DFT results

Q: What does PBEsol give for Al1 Ga1 In1 N3 (space group P3m1)?
A: The calculated band-gap energy is 0.50 eV.

Q: What does PBE give for Ge1 O8 Si1 Sn2 (space group I-4) (remark: doubtful)?
A: The reciprocal of the direction-averaged inverse hole effective mass is 8.079 m₀.

Q: What does AM05 give for Li2 Nb1 O6 Ta1 (space group R3) (+0.75% biaxial strain parallel to (0001))?
A: The calculated band-gap energy is 4.07 eV.

Task: estimate the PET-OMat-S (machine-learned potential) result for Al1 Ga1 P1 Sb1 (space group Pm).
Answer: ΔEf -0.29 eV per atom

Task: estimate the PBEsol result for Ag1 Co1 La1 Si2 (space group I-4m2).
Answer: net spin moment 0.20 μB/atom

Task: estimate the PBEsol result for Al2SbBi (space group R3m).
Answer: mean atomic volume 30.5 Å³/atom

Q: What does HSEsol give for Al1 In2 O6 Sc1 (space group P-6m2)?
A: The calculated minimum direct band gap is 3.787 eV.

Q: What does r²SCAN give for In1 N2 Sc1 (space group P4/nmm)?
A: The calculated minimum direct band gap is 1.006 eV.

Q: What does PET-MAD-S 1.6 (machine-learned potential) give for ilmenite-type ZnSnO3?
A: The lowest optical phonon frequency at Γ (imaginary shown as negative) is 121.3 cm^-1.

Task: estimate the PET-OMat-S (machine-learned potential) result for stannite Cu2CoSnS4 (remark: not the ground state).
Answer: mean atomic volume 19.8 Å³/atom
Experimentally, it has a volume of 19.63 Å³/atom (diffraction).

Q: What does PBEsol give for Co1 Mn1 O6 Sr2 (space group P4/mmm) (-3% axial strain along [110] at fixed cross-section)?
A: The average nearest-neighbour interatomic distance is 2.013 Å, the shortest Co–X distance (X in the first shell) is 1.851 Å and the maximum distance from Co to its first-shell neighbors is 1.925 Å.

Task: estimate the LDA result for C3 Cr2 N3 Zr4 (space group P4mm) (moments aligned ferromagnetically) (remark: doubtful: the run may have ended in a false, metastable or unconverged electronic or spin state).
Answer: electronic DOS in a window of about ±0.4 eV centered on the Fermi energy 0.745 states/eV per atom and maximum local spin moment 0.000 Bohr magnetons

Q: What does PW91 give for a free-standing 2D crystal of Cl4 F2 Zr3 (in-plane uniaxial ε = -0.75%, ⊥ shortest lattice translation)?
A: The reciprocal of the direction-averaged inverse hole effective mass is 0.516 m₀.

Task: estimate the LDA result for In1 Sb1 (space group P-6m2).
Answer: electronic DOS in a window of about ±0.2 eV centered on the Fermi energy 0.485 states/eV per atom

Q: What does PBE give for As1 Br1 Mg2 (space group R3m)?
A: The Voigt–Reuss–Hill shear modulus is 9.33 GPa, the Hill-averaged Young's modulus is 24.38 GPa, the elastic stiffness constant C11 is 57.78 GPa, the elastic stiffness constant C12 is 32.31 GPa and the elastic stiffness constant C13 is 8.85 GPa.

Q: What does PET-OMat-S (machine-learned potential) give for Ag2 Ga2 Se1 Te3 (space group Pmm2) (P = 4.5 GPa)?
A: The mean atomic volume is 22.6 Å³/atom.

Task: estimate the SevenNet-0 (machine-learned potential) result for Bi2 S1 Zn4 (space group P4/mmm).
Answer: mean atomic volume 25.3 Å³/atom

Task: estimate the PBEsol result for Ca2 O6 Sn1 Zr1 (space group Fm-3m).
Answer: ΔEf -2.74 eV per atom

Q: What does r²SCAN give for CuAu-ordered GaInSb2 (space group P-4m2) (at 1.5 GPa) (remark: doubtful; without LO-TO splitting)?
A: The ω_max(Γ) is 207 cm^-1.

Task: estimate the r²SCAN result for ZrNbN2 (space group P-6m2) (-1% biaxial strain in the (0001) plane).
Answer: mean atomic volume 11.3 Å³/atom

Q: What does LDA give for Ca1 N2 Zn2 (space group P2/m) (lattice parameters set to SrZn2N2 values) (remark: doubtful: the average over energy may be far from the value at the Fermi level itself, and can even change the other way)?
A: The electronic DOS in a window of about ±0.2 eV centered on the Fermi energy is 0.163 states/eV per atom.

Q: What does PBE give for Ge5 Si3 Sn2 (space group R3m) (-0.75% uniaxial strain parallel to [0001])?
A: The strain energy is 0.537 meV per atom and the uniaxial tensile stress (negative in compression) is -0.895 GPa.

Task: estimate the r²SCAN result for Ge3Si7 (space group I-4m2).
Answer: mean atomic volume 20.9 Å³/atom

Q: What does PET-OMat-S (machine-learned potential) give for MgGeO3 ilmenite?
A: The mean atomic volume is 10.1 Å³/atom.
Experiment gives it a volume of 9.67 Å³/atom (diffraction).

Q: What does LDA give for Ge5 Se2 Sn1 Te4 (space group Cm)?
A: The mean atomic volume is 25.3 Å³/atom.

Q: What does HSE06@PBE give for Ba2BiTaO6 (space group Pmm2) (+1.5% biaxial strain in the (001) plane)?
A: The calculated minimum direct band gap is 3.329 eV.
When Ba2BiTaO6 (R-3) is measured, the band gap is 3.2 eV (film, 40 nm, optical absorption).

Q: What does PBE give for Bi1 Cl2 Cu1 S1 (space group Cmcm) (-1% uniaxial strain parallel to [010])?
A: The strain energy is 0.250 meV per atom and the uniaxial tensile stress (negative in compression) is -0.256 GPa.

Q: What does MS2 give for a free-standing 2D crystal of Ga1 Te1?
A: The lowest optical phonon frequency at Γ (imaginary shown as negative) is 44.57 cm^-1.

Task: estimate the r²SCAN result for RuWCN (space group P3m1).
Answer: mean atomic volume 10.2 Å³/atom

Q: What does PBE give for Al2 La1 O6 Y1 (space group R32) (-3% biaxial strain parallel to (10-10)) (remark: doubtful: the cells may differ in a second way, such as a distortion that only some of them made, so their differences needn't come from the stated change)?
A: The calculated band-gap energy is 3.90 eV.

Q: What does HSE06@PBE give for β-NaS (+2% biaxial strain parallel to (0001))?
A: The calculated band-gap energy is 2.39 eV.

Task: estimate the r²SCAN result for La3ScO6 (space group R3).
Answer: reciprocal of the direction-averaged inverse hole effective mass 1.624 m₀